BC9N2Br2Cl5F2 (P-1): theory against experiment

Volume. Calculations give 16.2 Å³/atom with r²SCAN+rVV10. Experiment gives 16.62 Å³/atom (90 K, diffraction).